First-principles data

At the DFT (PBE) level, smithsonite (CO3Zn) (at 10 GPa) shows an average volume per atom of 9.1 Å^3/atom. In experiments on CO3Zn (R-3c) at ambient pressure, the volume is 9.39 Å³/atom (diffraction). According to MACE-MPA-0 (machine-learned potential), NbO6Pb2Ru (space group P4/mmm) (-2% (001) biaxial strain) has an average volume per atom of 13.3 Å^3/atom. At the DFT (PBE) level, Br2ClCsPb (space group P4/mmm) (-1% (110) biaxial strain) shows an average volume per atom of 41.1 Å^3/atom. At the PET-OMat-S (machine-learned potential) level, BiLi2NbO6 (space group R3) (+1.5% [0001] uniaxial strain) shows an average volume per atom of 11.6 Å^3/atom. According to rVV10, Ca2F8GeSn (space group P4mm) has an average volume per atom of 14.3 Å^3/atom. According to DFT (PBEsol), LiLaMo2O8 (space group I-4) has an average volume per atom of 13.1 Å^3/atom. At the PET-OMat-S (machine-learned potential) level, As2O9PbSb2 (space group I4/mmm) (at 5 GPa) shows an average volume per atom of 14.8 Å^3/atom. At the r2SCAN meta-GGA level, AgAl (space group R-3m) (relaxed from the CuPt structure type) shows an average volume per atom of 16.4 Å^3/atom. According to PBE+D3(BJ), trigonal Se (remark: doubtful: it relaxed to a cell whose proportions differ from the given one's by over 8%) has an average volume per atom of 24.4 Å^3/atom. In the lab, Se (P3221) shows a volume of 27.26 Å³/atom (diffraction). According to DFT (PBEsol), Al6Cu2Ru (space group I4/mmm) (+3% (001) biaxial strain) has an average volume per atom of 16.6 Å^3/atom. At the DFT (PBEsol) level, CuO3Sn (space group R32) shows an average volume per atom of 11.3 Å^3/atom. According to DFT (PBE), MgO2Zn (space group R-3m) (+2% (0001) biaxial strain) has an average volume per atom of 10.2 Å^3/atom. According to BLYP, CdZn3O4 (space group Pm) (+3% biaxial strain in the (001) plane) has an average volume per atom of 14.2 Å^3/atom. At the r2SCAN+D3(BJ)-ATM level, S3SeVW (space group P3m1) shows an average volume per atom of 18.5 Å^3/atom. According to DFT (PBE), KNbS3 (space group R3m) (-1.5% uniaxial strain along [0001]) has an average volume per atom of 23.9 Å^3/atom. According to AM05, vacancy-ordered double perovskite Cl6Rb2Te (-1.2% (001) biaxial strain) has an average volume per atom of 31.8 Å^3/atom. In experiments on unstrained Cl6Rb2Te (Fm-3m), the volume is 29.66 Å³/atom (diffraction). At the EAM (force field) level, NiZr2 (space group I4/mcm) (at 6 GPa) shows an average volume per atom of 17.0 Å^3/atom. In experiments on NiZr2 (I4/mcm) at ambient pressure, the volume is 18.32 Å³/atom (diffraction). According to DFT (PBE), Fe2Co4PbSi (space group R-3m) (-0.5% biaxial strain in the (0001) plane) has an average volume per atom of 12.7 Å^3/atom. According to DFT (PBEsol), NbRe3 (space group Cmmm) has an average volume per atom of 15.2 Å^3/atom. According to CHGNet 0.3.0 (machine-learned potential), cubic KNbO3 has an average volume per atom of 13.4 Å^3/atom. Experimentally, KNbO3 (P4mm) has a volume of 12.98 Å³/atom (diffraction). According to DFT (PBE), KLaO6Zr2 (space group I-42m) (at 4.5 GPa) has an average volume per atom of 13.8 Å^3/atom. At the PBE+D3 level, BInNP (space group P3m1) (at 8 GPa) shows an average volume per atom of 13.2 Å^3/atom. According to Stillinger-Weber (force field), SeTe3Zn4 (space group R3m) (-0.75% [0001] uniaxial strain) has an average volume per atom of 26.8 Å^3/atom. At the DFT-LDA level, ilmenite CdTiO3 (space group R-3) (-1% biaxial strain in the (0001) plane) shows an average volume per atom of 11.3 Å^3/atom. In the lab, unstrained CdTiO3 (R-3) shows a volume of 11.85 Å³/atom (diffraction).